DFT results

Q: What does HSE06, on the structure from r²SCAN+rVV10, of the electrons alone, at long wavelengths give for BaCdSe2 (Pnma)?
A: The refractive index n (HSE06) is 2.452 and the birefringence at the HSE06 level is 0.019.

Q: What does r²SCAN+rVV10 give for the (001) AsTeSe3 surface (P2_1/m)?
A: The specific surface energy is 0.2 J/m2.

Q: What does DFT-HSE06 give for ilmenite TiSnO3?
A: The calculated bandgap is 1.9 eV.
In experiments on TiSnO3 (R-3), the band gap is 1.82 eV (powder, diffuse reflectance).

Q: What does DFT-r2SCAN give for Fe6CoSi (R-3m)?
A: The shear modulus is 75 GPa and the Young's modulus is 197 GPa.

Q: What does DFT-r2SCAN give for ErNiRu (Imma)?
A: The enthalpy of formation is -0.4 eV per atom.

Task: estimate the DFT-r2SCAN result for ZrNi5B2 (Immm).
Answer: volume per atom 10 A^3/atom

Task: estimate the AMSET without the carriers' screening of phonons (r²SCAN's bands fitted to HSE06's, with spin-orbit coupling) result for LiNbO3-type ZnTiO3 (R3c).
Answer: AMSET hole drift mobility at T = 300 K 10 cm²/(V s), AMSET-calculated p-type power factor maximized over carrier concentration at 300 K 5.8 μW/(cm K²), thermoelectric power from AMSET for 10¹⁹ holes/cm³ at 300 K 416 uV/K, maximum p-type thermoelectric figure of merit at 300 K (assumed κL) 0.17, μh (AMSET, 300 K, second-best axis) 12 cm²/(V s) and intrinsic hole–polar-phonon scattering rate at 300 K 62.8 per ps

Q: What does DFT-r2SCAN give for MgGa2SiN4 (Pmn2_1) (temperature: 300)?
A: The highest directional κL at 300 K (r2SCAN) is 80.55 W m⁻¹ K⁻¹, the isotopically pure average lattice thermal conductivity at 300 K (r2SCAN, BTE) is 80.08 W m⁻¹ K⁻¹, the four-phonon contribution to the total scattering rate of heat-carrying phonons at 300 K (BTE, r2SCAN) is 2.0 %, the phonon mean free path at which the normalized cumulative κL reaches 0.5 (BTE with r2SCAN, T = 300 K) is 450.1 nm, the κL along a at 300 K (BTE, r2SCAN) is 80.55 W m⁻¹ K⁻¹ and the BTE-calculated b-direction phonon thermal conductivity κph at 300 K in r2SCAN is 71.42 W m⁻¹ K⁻¹.

Q: What does r²SCAN, from the optical spectrum give for Ti5Al3C (P63/mcm)?
A: The intraband plasma frequency is 2.46 eV.

Task: estimate the r²SCAN+rVV10 result for the (10-14) CsHoTe2 surface (R-3m) (remark: 4f levels left out).
Answer: ionization energy 4.4 eV

Task: estimate the isotropic Eliashberg theory in r²SCAN result for ScGe (Cmcm).
Answer: superconducting critical temperature Tc from the isotropic Eliashberg equations 0.0 K

Q: What does DFT-r2SCAN give for Ga2SiO5 (I4_1/amd)?
A: The κL along a at 300 K (BTE, r2SCAN) is 13.43 W m⁻¹ K⁻¹, the BTE-calculated b-direction phonon thermal conductivity κph at 300 K in r2SCAN is 13.43 W m⁻¹ K⁻¹, the c-axis phonon thermal conductivity κph at T = 300 K (Boltzmann transport equation, r²SCAN meta-GGA) is 5.91 W m⁻¹ K⁻¹, the phonon mean free path at which the normalized cumulative κL reaches 0.5 (BTE with r2SCAN, T = 300 K) is 20.0 nm, the isotopically pure average lattice thermal conductivity at 300 K (r2SCAN, BTE) is 11.00 W m⁻¹ K⁻¹ and the four-phonon contribution to the total scattering rate of heat-carrying phonons at 300 K (BTE, r2SCAN) is 6.7 %.

Task: estimate the DFT-PBEsol result for Co3Ni8 (C2/m).
Answer: maximum atomic magnetic moment μ_max 1.73 Bohr magnetons, μ_0M_s 1.03 T, absolute value of the spin polarization at EF 73 % and energy by which FM order is favored over the best competing order 20 meV per magnetic atom

Task: estimate the PBE0 result for Ba2Hf7O16 (R-3).
Answer: εs 19

Q: What does DFT-r2SCAN give for Pb3Ti2O7 (Imm2)?
A: The total magnetic moment per atom is 0.0 Bohr magnetons per atom.

Task: estimate the DFT-r2SCAN result for NaP5 (Pnma).
Answer: shear modulus 22 GPa and Young's modulus 56 GPa

Task: estimate the DFT-HSE06 result for LiSnP (P63mc).
Answer: calculated bandgap 0.9 eV

Q: What does Meep, on PBEsol give for rutile RuO2 (gap: HSE06)?
A: The mask-induced best-focus difference between two pitches is 9.9 nm and the dense-line contrast of the mask is 100 %.

Task: estimate the r²SCAN, from the Fermi surface result for Cr5Si (Cmmm).
Answer: ⟨ħω_p⟩ 2.11 eV

Q: What does DFT-r2SCAN give for LaSnO (P4/nmm)?
A: The ρph(300 K) along the best-conducting direction (r2SCAN) is 31.91 uOhm cm, the resistivity anisotropy ρ_max/ρ_min (r2SCAN) is 8.19, the ρph(77 K) from Ziman's formula with r2SCAN is 10.14 uOhm cm, the phonon-limited temperature coefficient of resistivity α (r2SCAN, 300 K) is 0.343 % per K, the electron transport lifetime τtr at 300 K (Drude model, r2SCAN) is 5.5 fs and the ħω_p (r²SCAN) is 4.44 eV.

Task: estimate the TASK result for InGaTe3 (Cc).
Answer: calculated difference between the minimum direct gap and the fundamental gap with the TASK functional 0.11 eV

Q: What does DFT-HSE06 give for orthorhombic MgSnN2?
A: The calculated bandgap is 2.3 eV.
Measurements on MgSnN2 (alloy, Fm-3m) find a band gap of 2.3 eV.

Q: What does DFT-r2SCAN give for Y2Ga3 (Cmcm)?
A: The enthalpy of formation is -0.8 eV per atom.

Task: estimate the DFT-r2SCAN result for LaRhGa4Ge2 (P4/mmm).
Answer: calculated density 7.25 g/cm³, decomposition energy ΔEd (compound minus competing phases) 23 meV/atom and DOS(EF) 0.29 per eV per atom